First-principles data

lanthanum iodide (Cmcm) / optB86b-vdW / theoretical band gap 1.86 eV; vs measured: band gap 3.3 eV
(001)-oriented Ba<sub>2</sub>Sr<sub>6</sub>Ca surface (C2/m), 11.9 Å thick / r²SCAN / density of states within about 0.2 eV of the Fermi level 1.544 states/eV per atom